Calculated properties

hybrid DFT (HSE06) gives β-molybdenum monoboride ((001) biaxial strain, ε = -0.8%) an atomic volume of 10.0 Å³/atom. Experiment gives unstrained MoB (I41/amd) a volume of 10.23 Å³/atom (diffraction). DFT (LDA) predicts that HP1-silicon(IV) sulfide (+2.4% uniaxial strain parallel to [010]) has an atomic volume of 21.7 Å³/atom. In experiments on unstrained SiS2 (I-42d), the volume is 21.34 Å³/atom (diffraction). PET-OMat-S (machine-learned potential) predicts that HfTiCu4In2 (P4/mmm) has an atomic volume of 15.8 Å³/atom. WC gives Mg2Cd2SSe3 (P3m1, #156) ((11-20) biaxial strain, ε = +2%) an atomic volume of 26.7 Å³/atom. PET-OMat-S (machine-learned potential) predicts that LuScSe2 (P4/mmm, #123) has an atomic volume of 21.6 Å³/atom. r²SCAN+rVV10 gives TaIr (I4_1/amd, #141) an atomic volume of 15.9 Å³/atom. In the lab, TaIr (Pmma) shows a volume of 15.47 Å³/atom (diffraction). r²SCAN+SOC gives Nb2TiSiC4 (P3m1, #156) (+1.6% uniaxial strain parallel to [11-20]) an atomic volume of 13.0 Å³/atom. N12 predicts that MoGeP (P4/nmm, #129) has an atomic volume of 14.4 Å³/atom. hybrid DFT (HSE06) predicts that EuMn2Sb2 (P3m1, #156) has an atomic volume of 28.5 Å³/atom. Experiment gives EuMn2Sb2 (P-3m1) a volume of 27.71 Å³/atom (diffraction). r²SCAN-L predicts that wurtzite magnesium monoxide (P6_3mc, #186) has an atomic volume of 11.7 Å³/atom. Measurements on MgO (Fm-3m) find a volume of 9.44 Å³/atom (diffraction). DFT-PBEsol predicts that YSc4AlN6 (P-3m1, #164) has an atomic volume of 11.2 Å³/atom. hybrid DFT (HSE06) predicts that FeNi5 (P2/m, #10) has an atomic volume of 11.3 Å³/atom. DFT (r2SCAN) predicts that ZnInPS (R3m) has an atomic volume of 22.9 Å³/atom. AM05 gives BaPdCuGa (R3m) (-1.5% biaxial strain in the (0001) plane) an atomic volume of 22.3 Å³/atom. DFT (r2SCAN) predicts that sodium hexafluorotantalate (Fm-3m, #225) has an atomic volume of 18.0 Å³/atom. DFT (r2SCAN) predicts that Li4CuNBr2 (Immm) has an atomic volume of 17.2 Å³/atom.